D022 niobium trialuminide, cobalt substitutional on aluminum (Co_Al) (site 2 of 2), 1 out of 27 by DFT-LDA (remark: doubtful) → net spin moment of the cell 1.275 μB
(110)-oriented Ni8Ir2Fe surface in C2/m, 10.3 Å thick film by vdW-DF → density of states within about 0.2 eV of the Fermi level 1.451 states/eV per atom, spin polarisation near the Fermi level -28.18 %, largest spin moment on one atom 2.868 μB
Cs2NaNbOF5 in I4mm, neutral Na interstitial, 30-atom cell by DFT (r2SCAN) (remark: doubtful: the average over energy may be far from the value at the Fermi level itself, and can even change the other way) → density of states within about 0.4 eV of the Fermi level 0.268 states/eV per atom
BeHg2Te3 in Cm by hybrid DFT (HSE06) → calculated widest gap near the Fermi level 1.161 eV, calculated gap between filled and empty levels 1.161 eV
(001)-oriented Sn3AsTe2 surface in C2/m, 13.1 Å thick film by vdW-DF3-opt1 → density of states within about 0.2 eV of the Fermi level 0.432 states/eV per atom
GaKSe2 in C2/c by r2SCAN+rVV10 → calculated band gap 2.88 eV
BaRh4SO7 in R-3m, far pair by PET-OMat-S (machine-learned potential) (remark: doubtful) → interaction energy of the pair (negative for attraction) -0.045 eV
Ca3Au2AgIn3 in P31m, neutral Au vacancy, 27-atom cell, from the pure elements by r2SCAN+D3(BJ)+SOC (remark: doubtful: it includes the strain energy of another functional's geometry) → formation energy 1.84 eV
ZrHfSrBaO6 in F-43m by DFT-LDA (remark: doubtful: it includes the strain energy of another functional's geometry) → energy of mixing from Ba2HfZrO6 and Sr2HfZrO6 in the Fm-3m structure 3.030 meV/atom
GaAg2BaGe, (100) surface slab, thickness t ≈ 9 Å (ordered-cell indices), Cu substitution at the outermost Ag sites by DFT (PBEsol) → calculated band gap 0.00 eV
Ta2WVS8 in P-6m2, P substituting for S (site 4 of 4), 1 in 24 by r2SCAN+D3(BJ) → lattice constant a 3.259 Å, lattice constant c 24.34 Å, mean distance from the doped site to its 3 nearest neighbours 2.417 Å, change in volume per atom 0.066 %
Mn2CoSb in F-43m by DFT (PBEsol) → lattice constant a 5.899 Å, density 9.401 g/cm³, mean distance to the nearest neighbour 2.554 Å, shortest distance between two atoms 2.554 Å [experiment: a = 5.904 Å (polycrystal, powder XRD)]
Au2Ag in Fddd, Mg substituting for Ag, 1 in 8 by DFT (r2SCAN) → density of states within about 0.4 eV of the Fermi level 0.280 states/eV per atom
(010)-oriented Al3PtRhRu surface in Amm2, 8.3 Å thick film by DFT (r2SCAN) → surface energy 2.15 J/m²
TiNbGa6 in P4/mmm by DFT (r2SCAN) → lattice constant a 3.770 Å, lattice constant c 8.750 Å
(11-20)-oriented Nb2CN surface in P3m1, 6.2 Å thick film by hybrid DFT (HSE06) → calculated band gap 0.00 eV